Calculated properties

| compound | space group | system | method | remark | result | measured |
|---|---|---|---|---|---|---|
| LiPtCd2 | No. 225 | - | PET-OMAD-S (machine-learned potential) | - | Hill-averaged shear modulus GH 22.77 GPa; Young's modulus (Voigt–Reuss–Hill average) 63.23 GPa; elastic constant C11 100.7 GPa; elastic constant C12 91.37 GPa; elastic constant C44 55.58 GPa; Hill-averaged Poisson ratio 0.388 | - |
| Ni2MnHg | No. 225 | - | PET-OMat-S (machine-learned potential) | - | lowest optical-branch frequency at the BZ center (negative for an imaginary mode) 149.5 cm⁻¹ | - |
| Sc3GaAl2N6 | Amm2 | +1.2% biaxial strain in the (100) plane | PBEsol | - | directionally averaged hole effective mass (harmonic mean) 0.413 m_e; elastic strain energy 3.433 meV per atom; mean in-plane stress σ∥ (positive = tensile) 4.015 GPa | - |
| HfSiO4 | No. 65 | - | PBE | - | calculated band gap Eg 1.97 eV | HfSiO4 (amorphous): band gap 6.0 eV |
| beta-quartz GeO2 | - | external pressure of 6 GPa | LDA | - | volume per atom 14.7 Å³/atom | GeO2 (P42/mnm) at ambient pressure: volume 9.20 Å³/atom (diffraction) |
| SnCl4 | No. 13 | - | SevenNet-l3i5+D3(BJ) (machine-learned potential) | - | formation energy -1.05 eV/atom | - |
| Ta3S2 | Aem2 | +3% biaxial strain in the (100) plane | PBE | - | volume per atom 19.3 Å³/atom | unstrained Ta3S2 (Aem2): volume 18.05 Å³/atom (diffraction) |
| InGaAl2Sb4 | No. 1 | ordered, space group Cm, 54% unlike pairs | r2SCAN+D3(BJ) | doubtful: it includes the strain energy of another functional's geometry | energy relative to the Cm ordering with 46% unlike pairs 1.591 meV per atom | - |
| La5YO9 | No. 156 | - | PBE | doubtful | directionally averaged hole effective mass (harmonic mean) 4.517 m_e | - |
| In3AlP4 | No. 38 | - | PBE | - | largest Al–ligand distance in the first coordination shell 2.456 Å | - |
| Y3Sc2InN6 | No. 10 | +0.75% strain applied along the [100] axis | PBEsol | - | electron effective mass m* 0.24 m_e | - |
| TaMoP2Cl2 | No. 187 | - | vdW-DF | - | calculated band gap Eg 0.00 eV | - |
| AuInSe2 | P3m1 | - | PET-MAD-S 1.6 (machine-learned potential) | - | volume per atom 28.1 Å³/atom | - |
| Mn6FeNi7 | No. 123 | -3% (001) biaxial strain | MEAM (force field) | doubtful: it relaxed to a cell whose proportions differ from the given one's by over 8% | volume per atom 11.6 Å³/atom | - |
| SrAl2ZrO6 | No. 44 | external pressure of 1.5 GPa | PBE | - | electron effective mass m* 1.23 m_e | - |
| W2Se3Te | - | 2D sheet | PBE0@PBE | - | calculated band gap Eg 2.51 eV | - |
| Ag2In | No. 8 | +2.4% (001) biaxial strain | PBEsol | - | calculated band gap Eg 0.00 eV | - |
| Y2GeSiO7 | Cm | -1% biaxial strain in the (001) plane | MACE-MPA-0 (machine-learned potential) | - | elastic strain energy 1.559 meV per atom; mean in-plane stress σ∥ (positive = tensile) -1.769 GPa | - |
| Hg2SeTe | R3m | +2% uniaxial strain along [0001] | PET-OMat-S (machine-learned potential) | - | volume per atom 34.2 Å³/atom | - |
| HfZrSe4 | - | 2D sheet, +3% uniaxial strain along the shortest lattice vector, other dimensions fixed | PBE | - | E_vac − E_CBM 5.13 eV | - |
| NaCrSe2 | R-3m | - | MACE-MPA-0 (machine-learned potential) | - | volume per atom 21.3 Å³/atom | volume 20.34 Å³/atom (4 K, diffraction) |
| YGaGe | No. 189 | - | PET-OMAD-S (machine-learned potential) | - | bulk modulus B 70 GPa | - |
| Ga2PAs | No. 6 | +1.2% (010) biaxial strain | PBE | - | volume per atom 23.0 Å³/atom | - |
| PtCuAl3 | P-3m1 | - | PBE | - | calculated band gap Eg 0.00 eV | - |
| D022 TaAl3 | I4/mmm | - | LDA | - | lowest optical-branch frequency at the BZ center (negative for an imaginary mode) 162.0 cm⁻¹ | - |
| Ga3AsSb2 | No. 156 | - | PW91 | doubtful: it includes the strain energy of another functional's geometry | formation energy -0.21 eV/atom | - |
| MnFe2Pt2Ni7 | No. 47 | - | PBE | - | unit-cell parameter a 3.647 Å; unit-cell edge length b 3.663 Å; unit cell dimension c 10.89 Å; volumetric mass density 11.04 g/cm3; ⟨dNN⟩ 2.541 Å; minimum first-shell coordination distance d_min of Ni 2.499 Å | - |
| Bi3AsO7 | P-1 | -1% biaxial strain in the (001) plane | PBE | - | largest As–ligand distance in the first coordination shell 2.006 Å; lattice strain Δd/d0 of the (001) planes 0.651 % | - |
| TiOsSb | P31m | - | LDA | - | electronic DOS in a window of about ±0.2 eV centered on the Fermi energy 0.584 states/eV per atom | - |
| Cs3NbO8 | No. 121 | - | HSE06@PBE | - | calculated band gap Eg 5.10 eV | - |
| LaZnSb2 | P4/nmm | - | MACE-MPA-0 (machine-learned potential) | doubtful: it relaxed to a cell whose proportions differ from the given one's by over 8% | formation energy -0.68 eV/atom | - |
| layered LiNbO2 | - | (11-20) in-plane biaxial strain of +2%, no out-of-plane cell relaxation | PBEsol | - | directionally averaged hole effective mass (harmonic mean) 0.653 m_e; elastic strain energy 7.994 meV per atom; mean in-plane stress σ∥ (positive = tensile) 7.098 GPa | - |